{"compound": "Ag2NiCo2Rh", "space_group": "P1", "method": "HSE12s", "remark": "doubtful: the cells may be in different spin or electronic states, so their differences needn't come from the stated change", "largest local spin magnetic moment μ_spin [μB]": 2.475}
{"compound": "VTiSrO5", "space_group": "C2/c", "method": "r2SCAN", "remark": "doubtful: differences from other cells or methods may come from unequal k-meshes, smearings or other settings", "largest local spin magnetic moment μ_spin [μB]": 0.704}
{"compound": "NiCo2AgF8", "space_group": "Cmmm", "method": "LDA+U", "remark": "not the ground state", "largest local spin magnetic moment μ_spin [μB]": 2.900}
{"compound": "Mn2SnF6", "space_group": "P-31m", "method": "PBEsol", "largest local spin magnetic moment μ_spin [μB]": 4.338}
{"compound": "NiInO3", "space_group": "Pnma", "system": "(001) surface, film 5.1 angstroms in thickness", "method": "HSE06", "largest local spin magnetic moment μ_spin [μB]": 0.953}
{"compound": "Co3Fe2Ge", "space_group": "P-3m1", "method": "r²SCAN+rVV10", "largest local spin magnetic moment μ_spin [μB]": 3.145}
{"compound": "scheelite VLuO4", "system": "germanium substituting for oxygen, 1 out of 16", "method": "B1WC", "remark": "doubtful: differences from other cells or methods may come from unequal k-meshes, smearings or other settings", "largest local spin magnetic moment μ_spin [μB]": 1.764}
{"compound": "D019 Co3Ti", "method": "PBEsol", "largest local spin magnetic moment μ_spin [μB]": 1.036}
{"compound": "CsCl2", "space_group": "I4/mmm", "system": "neutral hydrogen interstitial defect, 30-atom supercell", "method": "EV93", "remark": "doubtful: differences from other cells or methods may come from unequal k-meshes, smearings or other settings", "largest local spin magnetic moment μ_spin [μB]": 0.402}
{"compound": "Sr3SiO5", "space_group": "P4/ncc", "system": "rhenium substituting for strontium (6-fold site), 1 out of 12", "method": "PBEsol", "remark": "doubtful: two programs disagree under PBEsol", "largest local spin magnetic moment μ_spin [μB]": 2.359}
{"compound": "LaNi2O4", "space_group": "C2/c", "method": "PBEsol+U", "largest local spin magnetic moment μ_spin [μB]": 0.538}
{"compound": "PuRb2Cl6", "space_group": "P-3m1", "system": "(10-10) surface, film 18.8 angstroms in thickness", "method": "PBEsol+U", "largest local spin magnetic moment μ_spin [μB]": 4.004}
{"compound": "CrV3Se8", "space_group": "R-3m", "method": "HSE06", "largest local spin magnetic moment μ_spin [μB]": 3.027}
{"compound": "MnRbP", "space_group": "P4/nmm", "experimental value": "ordered moment = 3.87 μB (powder, for Mn, 12.5 K, neutron diffraction)", "method": "HSEsol", "remark": "doubtful: the result may owe much to the strain of another method's geometry", "largest local spin magnetic moment μ_spin [μB]": 3.358}
{"compound": "ReVMo2Te8", "space_group": "Pmm2", "method": "HSE06", "remark": "doubtful", "largest local spin magnetic moment μ_spin [μB]": 1.676}
{"compound": "M'-TaLuO4", "space_group": "P2/c", "system": "hafnium substituting for lutetium, 1 out of 4", "method": "r²SCAN+rVV10", "remark": "doubtful: differences from other cells or methods may come from unequal k-meshes, smearings or other settings", "largest local spin magnetic moment μ_spin [μB]": 0.411}